First-principles data

formula	space group	case	experiment	theory	remark	result
Y2ZrO5	P21/c	(21-1) surface	-	r²SCAN	-	ionization potential (IP) 6.25 eV
La2Si3O9	P-1	element: O, site: O2	-	the Bethe-Salpeter equation for an X-ray absorption spectrum (on r²SCAN's bands)	at one of O's 9 sites	BSE absorption cross-section at the first O K-edge peak 1.48 Mb
MgAgIn14	P4/mmm	-	-	r²SCAN	-	G 7 GPa; E-modulus 21 GPa
ordered Mg0.5Hg0.5GeP2(100)	I-4	-	-	r²SCAN	-	E_surf 0.83 J/m2
ordered ZnTe0.25Se0.75	I-42m	-	-	r²SCAN+rVV10	-	density 5.47 g/cc; signed distance to the hull of all other phases (positive above) 14 meV atom⁻¹; E_coh 2.91 eV/atom
bismuth selenochloride (BiSeCl)	Pnma	-	-	HSE06	-	theoretical minimum direct band gap 2.54 eV
InGa2N3	Cmc2_1	-	-	HSE06	-	theoretical minimum direct band gap 2.19 eV; theoretical band gap including spin-orbit coupling 2.19 eV; density 6.52 g/cc; signed distance to the hull of all other phases (positive above) 38 meV atom⁻¹
strontium aluminate (SrAl2O4)	P2_1/c	-	SrAl2O4 (P21): volume 13.71 Å³/atom (diffraction)	r²SCAN	-	volume 13.6 A^3/atom
Ba2Mg(BO3)2	R-3m	-	volume 12.38 Å³/atom (diffraction)	r²SCAN	-	volume 12.4 A^3/atom
orthorhombic scandium tungstate	-	-	formation enthalpy -4657 kJ/mol	r²SCANh	-	formation energy per atom -2.78 eV/atom
AuCu3-type ScIn3	-	-	-	r²SCAN	-	ρ(300 K) for 8 nm × 8 nm wire (r2SCAN, SOC-corrected where applicable) 30.7 micro-ohm cm; electron transport relaxation time τ_tr at room temperature (Drude model, r2SCAN, incl. any SOC correction) 8.2 fs; resistivity due to phonon scattering at 77 K, calculated with Ziman's formula 2.76 micro-ohm cm; plasma frequency (r2SCAN, with any SOC correction) 6.27 eV; d ln ρ_e-ph/dT at room temperature (r2SCAN, SOC-corrected where applicable) 0.352 % per K; resistivity anisotropy ρ_max/ρ_min (r2SCAN, with any spin-orbit correction) 1.00
Ca2Zn	I4/mmm	-	-	r²SCAN	-	λ_ep⟨(ħω)²⟩ 57.2 meV²; logarithmic moment ω_log of the Eliashberg spectral function at the r2SCAN level, after any spin-orbit correction 11.6 meV
trinickel tetrasulfide (Ni3S4)	Fd-3m	-	density 4.83 g/cm³ (polydymite, calculated from X-ray cell)	r²SCAN	-	density 4.84 g/cc; signed distance to the hull of all other phases (positive above) -23 meV atom⁻¹; E_coh 4.17 eV/atom; density of states at the Fermi level 0.41 per eV per atom
TiS	P63/mmc	-	-	r²SCAN+rVV10	-	hyperbolic bandwidth 0.00 eV; CIELAB chroma C*_ab 3; CIE L* 79; a* (redness/greenness) 0.00; b* 3; lowest plasma energy E_p over electric-field directions 3.37 eV
ScNb4C4	C2/m	(31-2) surface	-	r²SCAN	-	E_surf 1.93 J/m2
YCuTe2	P2/m	-	-	r²SCAN	-	a-axis lattice thermal conductivity at room temperature (r2SCAN, phonon BTE) 1.34 W m-1 K-1; κ_L along b at room temperature (r2SCAN, phonon BTE) 2.38 W m-1 K-1; lattice thermal conductivity along [001] at room temperature obtained by solving the BTE with r2SCAN force constants 1.72 W m-1 K-1; phonon mean free path at 50% cumulative lattice thermal conductivity at room temperature (BTE, r2SCAN) 34.5 nm; average LTC at room temperature excluding isotope scattering, from r2SCAN Boltzmann transport calculations 1.82 W m-1 K-1; four-phonon scattering fraction for heat-carrying modes at room temperature from the Boltzmann transport equation with r2SCAN 22.3 %